* triclinic SnC2N2Se2 (space group P-1): GW (G₀W₀@r²SCAN) theoretical smallest direct gap 3.554 eV
* tetragonal VMn2Si (space group P4/mmm), (001) in-plane biaxial strain of +3%: WC orbital moment of the most magnetic element 0.015 μB, energy relative to the unstrained cell 25.73 meV/atom, mean in-plane stress, positive in tension 12.20 GPa
* tetragonal YWO4 (space group I41/a), at 6 GPa: r²SCAN change in volume -4.255 %
* Ba2TlPCl2 (space group P-6m2), -2.25% uniaxial strain along [1-100]: LDA energy relative to the unstrained cell 1.551 meV/atom, uniaxial stress, positive in tension -0.629 GPa
* Ag2IrBr6 (space group Fm-3m), on the lattice of K2IrBr6: LDA theoretical band gap 0.00 eV
* rhombohedral Sr3Sn2GeF18 (space group R32): PBEsol onset of strong absorption (10 per μm) 6.535 eV, reflectance at 589 nm 3.552 %, refractive index at 589 nm 1.464, extinction coefficient at 589 nm 0.000, refractive index at 193 nm 1.731, extinction coefficient at 193 nm 0.113
* tetragonal SrPbW2O8 (space group I-4): HSE06 mean electron effective mass 1.24 electron masses
* rhombohedral Mn2FeMoO6 (space group R3): r²SCAN-L (remark: doubtful: the run may have ended in a false, metastable or unconverged electronic or spin state) largest spin moment on one atom 4.163 μB [experimental value: ordered moment 3.8 μB (for Mn, 10 K, powder neutron diffraction)]
* trigonal MgCd5Se2Te4 (space group P3m1): r²SCAN bulk modulus 43 GPa
* 4Hc-TaSe2 (space group P63mc): rev-vdW-DF2 density of states within about 0.4 eV of the Fermi level 0.676 states/eV per atom
* tetragonal AgInSb (space group I4mm): HSE06 volume 23.7 Å³ per atom
* orthorhombic Cd5Ir6Al (space group Immm): HSE06 theoretical band gap 0.00 eV
* hexagonal Y2HfCu6 (space group P6/mmm): r²SCAN formation energy -0.16 eV per atom
* rhombohedral LaFeO3: r²SCAN density of states within about 0.2 eV of the Fermi level 0.176 states/eV per atom, spin polarisation near the Fermi level -17.60 %, largest spin moment on one atom 3.915 μB [experimental value: LaFeO3 (Pnma): ordered moment 4.6 μB (for Fe)]
* rhombohedral MgTi2C (space group R-3m): revTPSS (remark: doubtful: it includes the strain energy of another functional's geometry) formation energy -0.53 eV per atom
* Na9NTe3 (space group Pm-3m): PBEsol volume 25.4 Å³ per atom